TPSS gives Ir2CoCuAl4 (C222) (remark: doubtful: it includes the strain energy of another functional's geometry) a formation energy from the elements of -0.60 eV atom⁻¹.

HSE06 predicts that RbFeSe2 (C2/c) (+1.6% biaxial strain in the (010) plane, other dimensions held) has an ω_max(Γ) of the simulation cell of 296.9 cm^-1, a maximum local spin moment of 3.756 μB, a ΔE vs. the undeformed cell of 2.142 meV per atom and a half-trace of the in-plane stress tensor (compression negative) of 0.653 GPa. Experimentally, unstrained RbFeSe2 (C2/c) has an ordered moment of 2.66 μB (powder, for Fe, neutron diffraction).

N12 gives tetragonal CuGa₂AsS₂ (I4̄m2, No. 119) a lowest q = 0 optical phonon frequency ν_opt (minus sign if imaginary) of 75.03 cm^-1.

HISS+SOC predicts that monoclinic Pb₃Hg₂Se₃Te₂ (Cm, No. 8) (remark: doubtful: it relaxed to a cell whose proportions differ from the given one's by over 8%) has a theoretical band-gap energy of 0.92 eV.